Computed values

| Formula | Space group | experiment | Theory | Volume [Å³/atom] |
|---|---|---|---|---|
| GaIr4Ge4 | P-4c2 | - | r²SCAN | 16.4 |
| SnYb | P4/mmm | volume = 27.06 Å³/atom (diffraction) | GGA-PBEsol | 25.4 |
| Ga2Y | P6/mmm | volume = 21.10 Å³/atom (diffraction) | r²SCAN | 20.8 |
| NiSe | Cmcm | NiSe (P63/mmc): volume = 15.51 Å³/atom (diffraction) | LDA | 15.3 |
| BiSn2Ba2 | Cmmm | - | r2SCAN+rVV10 | 36.2 |
| NiSnF4 | P-1 | - | r2SCAN+U | 13.4 |
| Pd4GaAl4 | P-4c2 | - | r²SCAN | 16.6 |
| V3Ca2TlO10 | P21/m | - | HSE | 15.9 |
| Cd3S3HCl | P21/m | - | r2SCAN+rVV10 | 23.4 |
| Al3LiSiB2O10 | Pc | - | r²SCAN | 7.9 |
| V7N6 | R-3 | - | r²SCAN | 9.0 |
| WTl2O6 | P321 | - | HSE | 13.2 |
| YPt4Ge3 | P4/mmm | - | GGA-PBEsol | 17.5 |
| SnSrTe2 | P-3m1 | - | r2SCANh | 35.0 |
| Al2Ni3Si3 | Pmmn | - | r²SCAN | 12.9 |
| TlBa15W7TcO40 | Cm | - | HSE | 15.4 |
| AlCo5B4 | Pmmm | - | r²SCAN | 8.7 |
| nickel ditelluride (NiTe2) | P63/mmc | NiTe2 (P-3m1): volume = 22.94 Å³/atom (diffraction) | r²SCAN | 24.3 |
| Mn2Lu2O7 | Fd-3m | - | r²SCAN | 10.7 |
| La2SiO5 | P21/c | - | HSE | 14.7 |
| LiHg2AlO4 | P2/c | - | r²SCAN | 14.2 |
| BaAuC6 | R-3m | - | r2SCAN+rVV10 | 14.5 |
| TiLi2N2 | I41/acd | - | r²SCAN | 11.0 |
| Rb4GeO3(O2) | P-1 | - | HSE | 20.9 |
| lithium bismuthate (LiBiO3) | R-3 | - | r²SCAN | 12.4 |
| kyawthuite (bismuth antimonate) | C2/c | volume = 12.86 Å³/atom (293 K, diffraction) | r2SCAN+rVV10 | 12.9 |
| W7Rh2Al | P4/mmm | - | r²SCAN | 15.3 |
| Ga3Mg | I-42d | - | r2SCAN+rVV10 | 19.1 |
| CuZr2Si2AsTe | P4/nmm | - | r2SCAN+rVV10 | 18.8 |
| SnIr2Te | Pmmn | - | r²SCAN | 19.8 |
| Cu5CsO3 | R-3m | - | r2SCAN+U+rVV10 | 20.8 |
| GaLi3K2Se4 | Ibam | - | HSE | 24.2 |